Simulation summary

ordered In0.5Al0.5P0.5As0.5 in P3m1, trigonal was studied in PBE+D3, where its formation energy equals -0.37 eV/atom. 1T-RhTe2 in P-3m1, trigonal was studied in rev-vdW-DF2, where its formation energy equals -0.38 eV/atom. Ca2MnO6Ti in P4/mmm, tetragonal was studied in PBE (remark: not the ground state; doubtful: it includes the strain energy of another functional's geometry), where its formation energy equals -2.65 eV/atom. Al3As5Ga3Sb in P3m1, trigonal was studied in PBE, where its formation energy equals -0.35 eV/atom. SnSiO4 in I41md was studied in MACE-MPA-0 (machine-learned potential), where its formation energy equals -2.18 eV/atom. O17Sr8V4 in Imm2, orthorhombic was studied in PBE+U, where its formation energy equals -2.98 eV/atom. Within optB88-vdW, WMoS2Se2 in P3m1 is found to have a formation energy of -0.81 eV/atom. ordered Al0.5Ga1.5O3 in R-3, rhombohedral was studied in LDA, where its formation energy equals -2.55 eV/atom. Within r²SCAN, ordered Ti0.5Zr0.5O2 in Pmn21, orthorhombic is found to have a formation energy of -3.51 eV/atom. When ZrTiO4 (orthorhombic alpha-PbO2 type, disordered, Pbcn) is measured, the formation enthalpy is -2015 kJ/mol (powder, 298 K, oxide-melt solution calorimetry with tabulated oxide enthalpies). Within r2SCAN+rVV10, HfO6SiZr in P3m1, trigonal (remark: doubtful: it includes the strain energy of another functional's geometry) is found to have a formation energy of -3.13 eV/atom. Within r²SCAN, Na3NbS4 in I-43m, cubic is found to have a formation energy of -1.30 eV/atom. MgZn2O3 in P3m1 was studied in SevenNet-l3i5 (machine-learned potential), where its formation energy equals -1.83 eV/atom. MoSSe3Sn in P3m1, trigonal was studied in PBEsol (remark: doubtful: it includes the strain energy of another functional's geometry), where its formation energy equals -0.34 eV/atom. Within r²SCAN, AuCaGe in P-62m, hexagonal is found to have a formation energy of -0.63 eV/atom. Within r2SCAN+rVV10, Cu2FeSe4Ti in I-42m, tetragonal (remark: doubtful: it includes the strain energy of another functional's geometry) is found to have a formation energy of -0.56 eV/atom. CsAlOS in Pmm2 was studied in MACE-MPA-0 (machine-learned potential), where its formation energy equals -1.55 eV/atom. Within PBEsol, As3InW in R-3c, rhombohedral is found to have a formation energy of 0.21 eV/atom. NaPO3 in R-3c was studied in LDA, where its formation energy equals -2.07 eV/atom. When NaPO3 (phase not stated) is measured, the formation enthalpy is -1208 kJ/mol (298 K). B2CrMo in I-4m2, tetragonal was studied in MACE-MPA-0 (machine-learned potential), where its formation energy equals -0.48 eV/atom. Within LDA, Sc3GaN4 in Pmmm (remark: doubtful: it includes the strain energy of another functional's geometry) is found to have a formation energy of -2.01 eV/atom. Within PET-OMat-S (machine-learned potential), Ge4Ni3Pt in Pm, monoclinic is found to have a formation energy of -0.33 eV/atom. Within PBE+D3, AlGa5P6 in Cm, monoclinic is found to have a formation energy of -0.46 eV/atom. Within MACE-MPA-0+D3(BJ) (machine-learned potential), CdZn3Se4 in P-43m is found to have a formation energy of -0.65 eV/atom. Within rev-vdW-DF2, SnSSe in P3m1 is found to have a formation energy of -0.44 eV/atom.